At the HSE06@PBE level, a sheet of alpha-mercurous molybdate [C2/c] (2 layers) shows an electron affinity (EA) of 4.28 eV.
At the DFT (LDA) level, BaBrSb [Fdd2] (remark: doubtful: it includes the strain energy of another functional's geometry) shows an enthalpy of formation of -1.12 eV per atom.
At the DFT-PBEsol level, La2ScAlO6 (lanthanum scandium aluminum oxide) [R-3] (remark: doubtful: the cell and its end members may not have kept one structure) shows a ΔE_mix vs. R-3c LaAlO3 and R-3c LaScO3 of 7.573 meV/atom.
At the HSE03 level, a (101) film of Ni2TlS2 (nickel thallium sulfide) (about 7 Å thick, with Se for the outermost S) shows a calculated bandgap energy of 0.00 eV.
At the DFT-PBE level, neutral Li in an interstitial position in Mg2ZnO3 (magnesium zinc oxide) [Immm] (30-atom cell, from the pure elements) shows an E_form of 3.14 eV.
At the DFT-r2SCAN level, a sheet of GeO3Ti shows an electron affinity (EA) of 4.01 eV.
At the SCAN level, Al substituting for Si in diamond cubic Si [Fd-3m] (1 in 32) (remark: doubtful: it includes the strain energy of another functional's geometry) shows a substitutional energy of 0.93 eV.
At the PBE+D3(BJ)+SOC level, In8S3Se3Te2 [P3m1] shows an enthalpy of formation of -0.45 eV per atom.
According to DFT-PBE, D1a Ni4W has a N(E) within ~0.2 eV of EF of 0.945 states/eV per atom.
At the DFT-PBE level, the (110) surface of zinc-blende GaSb [F-43m] (8.6 Å film) shows an electron affinity (EA) of 3.76 eV. In the lab, it shows an electron affinity of 4.06 eV (single crystal, (110) face, photoelectric threshold minus gap).
According to WC, a (11-20) slab of Y2CoAgSb2 (yttrium cobalt silver antimonide) [R3m] (4.6 Å film) (remark: doubtful: it includes the strain energy of another functional's geometry) has a surface formation energy of 1.23 J/m2.
According to PBE+D3(BJ), a sheet of Cu2WS4 [P-42m] (2 layers) has a cleavage energy Ecl of 0.40 J/m2.
According to DFT-r2SCAN, P substituting for S (site 3 of 3) in ordered CdS0.75Se0.25 [R3m] (1 in 12) (remark: doubtful: the moment doesn't fit the electron count, so bands are partly filled on this k-mesh) has a net magnetic moment of the simulation cell (spin only) of 0.779 μB and a largest single-site spin moment (m_max) of 0.187 μB.
According to AM05, Se substituting for P in AsIn3NP [P3m1] (1 in 4) (remark: doubtful: it includes the strain energy of another functional's geometry) has a substitutional energy of -0.56 eV.
According to DFT (LDA), Fe substituting for Mg in MgO [P42/mnm] (1 in 16) has a net magnetic moment of the simulation cell (spin only) of 4.074 μB and a largest single-site spin moment (m_max) of 3.440 μB.
At the DFT-HSE06 level, a (010)-oriented ordered GeS0.5Te0.5 surface [Cm] (6.0 Å film) shows a calculated bandgap energy of 0.93 eV.
At the DFT-r2SCAN level, a (010)-oriented ordered In0.5Ga0.5N surface [Cm] (5.1 Å film) shows an electron affinity (EA) of 4.69 eV.
According to DFT-r2SCAN, a (001) film of NiS (about 14 Å thick, with Se for the outermost S) has a N(E) within ~0.2 eV of EF of 0.714 states/eV per atom.
According to rSCAN, BaSrTiMnO6 [Pmmm] has a largest single-site spin moment (m_max) of 2.732 μB.
According to PET-OMat-S (machine-learned potential), Sc substituting for Lu in half-Heusler LuNiSb [F-43m] (1 in 8) has a substitutional energy of 0.03 eV.
According to HSE06@PBE, a sheet of HgSbS3 [P-1] (2 layers) has a calculated direct band gap of 1.881 eV.
According to DFT-PBE, quartz-type germanium dioxide has a mean atomic volume of 14.3 Å³ per atom. Experiment gives GeO2 (P3121) a volume of 13.53 Å³/atom (diffraction).
According to PBEsol+D3, ordered AlAs0.75P0.25 [P-43m] has an orientationally averaged effective hole mass (harmonic average) of 0.257 m_e and a ΔE_mix vs. F-43m AlAs and F-43m AlP of 5.012 meV/atom.
According to rev-vdW-DF2, a sheet of romarchite (tin monoxide) (3 layers) has a cleavage energy Ecl of 0.42 J/m2.